We ran HSE06 on ScBe4C2N in #160 and found that its calculated direct gap E_g^dir is 2.17 eV.
We ran r2SCAN on Gd6WO12 in #148 and found that its E(lowest collinear) − E(spin spiral) is 0.0 meV per magnetic atom, its spin-spiral turn angle between the closest neighbors that turn, measured from collinear alignment is 0.00 ° and its spin-spiral rotation angle per unit length is 0 ° per nm.
When Li2VSiO5 in #129 is calculated with r²SCAN+U, the calculated direct gap E_g^dir is 2.34 eV.
We ran r2SCAN on OsO2 in P42/mnm and found that its V/N is 10.6 Å³/atom. Experimentally, it has a volume of 10.75 Å³/atom (diffraction).
When Sc6Ir2B in #14 (without spin polarization) is calculated with r2SCAN, the V/N is 19.9 Å³/atom.
We ran r2SCAN on CuPt2ScO6 in #65 (remark: the magnetic order is undecided) and found that its magnetic moment is 0.00 Bohr magnetons per atom.
We ran r2SCAN on In2MoO3 in #14 and found that its ΔE_f is -1.52 eV/atom.
We ran r2SCAN on Co3Ni3Cu in P2/m (remark: the magnetic order is undecided) and found that its magnetic moment is 0.00 Bohr magnetons per atom.
We ran r²SCAN+rVV10 on Ag2RhSiSe5 in #11 and found that its volumetric mass density is 5.96 g cm⁻³, its energy relative to competing phases is 48 meV per atom and its cohesive energy is 3.74 eV/atom.
We ran r2SCAN on a (110) slab of HfPtCu in #62 and found that its vacuum work function is 4.09 eV.
We ran HSE06 on TbH3 in #223 (remark: 4f levels left out) and found that its calculated direct gap E_g^dir is 1.51 eV.
We ran r²SCAN+rVV10 on AuSbO2 in P-1 and found that its volumetric mass density is 10.13 g cm⁻³, its energy relative to competing phases is 66 meV per atom, its cohesive energy is 4.19 eV/atom and its N(E_F) is 0.08 per eV per atom.
When Zn3O2 in #26 is calculated with r2SCAN, the ΔE_f is -1.28 eV/atom.
When the (001) surface of ZrSe2S in P21/m is calculated with r²SCAN+rVV10, the ionization potential is 5.54 eV.
When ScW in #129 is calculated with r2SCAN (remark: the magnetic order is undecided), the magnetic moment is 0.42 Bohr magnetons per atom.
When CaCuO2 in #65 is calculated with r²SCAN+U+rVV10, the calculated energy gap is 1.37 eV. Experiment gives CaCuO2 (P4/mmm) a band gap of 1.5 eV.
We ran r²SCAN+rVV10 on BiPtS3 in #2 and found that its V/N is 21.3 Å³/atom.
We ran r2SCAN on the (150) surface of Ti2O3 in Immm and found that its vacuum work function is 2.83 eV. Experiment gives Ti2O3 (R-3c) a work function of 3.9 eV (single crystal, (10-12) face, UHV cleaved).
We ran PET-MAD, harmonic, on a structure that the potential relaxed and DFT didn't on Sr3BiO5 in #6 and found that its frequency of the softest zone-centre optic mode with a machine-learning interatomic potential (negative when imaginary) is 62 1/cm, its MLIP highest zone-center phonon frequency without the non-analytical correction is 601 1/cm, its lowest vibrational wavenumber among modes that double the unit cell (machine-learned force field, negative when imaginary) is 37 1/cm, its frequency of the most unstable phonon mode with a machine-learned interatomic potential (negative, or 0 if all modes are stable) is 0 1/cm, its MLIP maximum phonon frequency is 616 1/cm and its average phonon frequency from a machine-learning interatomic potential is 253 1/cm.
When ZnSiO2 in #166 is calculated with r2SCAN, the volumetric mass density is 4.17 g cm⁻³, the energy relative to competing phases is 297 meV per atom, the cohesive energy is 4.92 eV/atom and the N(E_F) is 0.06 per eV per atom.
When LaCo2As2 in #139 is calculated with r2SCAN, the ΔE_f is -0.76 eV/atom.
When Ni4CoGeO8 in #216 is calculated with r²SCAN+U, the B_0 is 203 GPa.
When Co2Ni4B in #14 is calculated with r2SCAN, the V/N is 9.8 Å³/atom.
We ran r2SCAN on CuAl3O5 in Pmn21 and found that its ΔE_f is -2.79 eV/atom.